When GdAlH₆ (space group R3̄m) is calculated with r2SCAN (remark: without LO-TO splitting), the highest phonon wavenumber at q = 0 (without LO–TO splitting) is 1738 1/cm.
When TaW₆Ru (space group P4/mmm) is calculated with HSE06 (remark: without LO-TO splitting), the highest phonon wavenumber at q = 0 (without LO–TO splitting) is 225 1/cm.
When ScGaN₂ (space group R3̄m) is calculated with r2SCAN (remark: without LO-TO splitting), the highest phonon wavenumber at q = 0 (without LO–TO splitting) is 658 1/cm.
When Cs₂MgGeS₄ (space group I4̄2m) is calculated with PET-MAD-S 1.6 (machine-learned potential) (remark: without LO-TO splitting), the highest phonon wavenumber at q = 0 (without LO–TO splitting) is 378 1/cm.
When ZrGeO₄ (space group P2₁/c) is calculated with rigid-ion Morse (force field) (remark: without LO-TO splitting), the highest phonon wavenumber at q = 0 (without LO–TO splitting) is 961 1/cm. Experiment gives ZrGeO4 (I41/a) a highest zone-centre phonon of 802 cm⁻¹ (powder, Raman spectroscopy).
When Ba3PbO4 (space group Cmmm) is calculated with MACE-MPA-0 (machine-learned potential) (remark: without LO-TO splitting), the highest phonon wavenumber at q = 0 (without LO–TO splitting) is 357 1/cm.
When NbVNi₈ (space group Pmmm) is calculated with SevenNet-l3i5 (machine-learned potential) (remark: without LO-TO splitting), the highest phonon wavenumber at q = 0 (without LO–TO splitting) is 264 1/cm.
We ran LDA on TiInCl₆ (space group R3̄) (remark: without LO-TO splitting) and found that its highest phonon wavenumber at q = 0 (without LO–TO splitting) is 294 1/cm.
We ran PBEsol on RbTaCl6 (space group C2/m) (remark: doubtful: it relaxed to a cell whose proportions differ from the given one's by over 8%; without LO-TO splitting) and found that its highest phonon wavenumber at q = 0 (without LO–TO splitting) is 376 1/cm.
We ran PET-OMat-S (machine-learned potential) on CoPt2Ni5 (space group I4/mmm) (remark: without LO-TO splitting) and found that its highest phonon wavenumber at q = 0 (without LO–TO splitting) is 264 1/cm.
We ran SevenNet-0 (machine-learned potential) on Sr₂RhFeSn₂ (space group P4̄m2) (remark: not the ground state; without LO-TO splitting) and found that its highest phonon wavenumber at q = 0 (without LO–TO splitting) is 192 1/cm.
When KrF3 (space group P21/c) (at 1 GPa) is calculated with PET-MAD-S 1.6+D3(BJ) (machine-learned potential) (remark: without LO-TO splitting), the highest phonon wavenumber at q = 0 (without LO–TO splitting) is 606 1/cm.
We ran r2SCAN+D3(BJ) on C3H5AuClN (space group P21/m) (at 2 GPa) (remark: without LO-TO splitting) and found that its highest phonon wavenumber at q = 0 (without LO–TO splitting) is 3164 1/cm.
When BAl2Sb2As (space group P3m1) is calculated with PBEsol (remark: without LO-TO splitting), the highest phonon wavenumber at q = 0 (without LO–TO splitting) is 540 1/cm.
We ran rVV10 on COS (space group R3m) (at p = 1 GPa) (remark: without LO-TO splitting) and found that its highest phonon wavenumber at q = 0 (without LO–TO splitting) is 1960 1/cm. Experiment gives COS (R3m) a highest zone-centre phonon of 2004 cm⁻¹ (film, 65 K, infrared transmission at normal incidence).
When a sheet of NbS2 (+2% uniaxial strain in its plane, at right angles to a shortest lattice vector) is calculated with PET-OMat-S (machine-learned potential) (remark: without LO-TO splitting), the highest phonon wavenumber at q = 0 (without LO–TO splitting) is 373 1/cm.
When Ag₂MgSiS₄ (space group Pmn2₁) is calculated with PET-OMAD-S (machine-learned potential) (remark: without LO-TO splitting), the highest phonon wavenumber at q = 0 (without LO–TO splitting) is 517 1/cm.
When C₉H₉ClO₃ (space group P2₁) (at p = 2 GPa) is calculated with rVV10 (remark: without LO-TO splitting), the highest phonon wavenumber at q = 0 (without LO–TO splitting) is 3170 1/cm.
We ran PET-MAD-S 1.6+D3(BJ) (machine-learned potential) on BaAsTe2F (space group C2/m) (remark: doubtful: it relaxed to a cell whose proportions differ from the given one's by over 8%; without LO-TO splitting) and found that its highest phonon wavenumber at q = 0 (without LO–TO splitting) is 261 1/cm.
We ran rVV10 on C₁₀H₁₂N₄O₅Se (space group P1) (remark: without LO-TO splitting) and found that its highest phonon wavenumber at q = 0 (without LO–TO splitting) is 3441 1/cm.
When Zn₂SnTe₄ (space group I4̄2m) is calculated with PET-OMAD-S (machine-learned potential) (remark: without LO-TO splitting), the highest phonon wavenumber at q = 0 (without LO–TO splitting) is 184 1/cm.
When K₆O₂ClBr (space group Cmmm) is calculated with MACE-MPA-0 (machine-learned potential) (remark: without LO-TO splitting), the highest phonon wavenumber at q = 0 (without LO–TO splitting) is 286 1/cm.
When Pd₈Ge (space group I4/mmm) is calculated with PBEsol (remark: without LO-TO splitting), the highest phonon wavenumber at q = 0 (without LO–TO splitting) is 218 1/cm.
When K₇Li₅Sb₄O₁₆ (space group P2) is calculated with r2SCAN (remark: without LO-TO splitting), the highest phonon wavenumber at q = 0 (without LO–TO splitting) is 672 1/cm.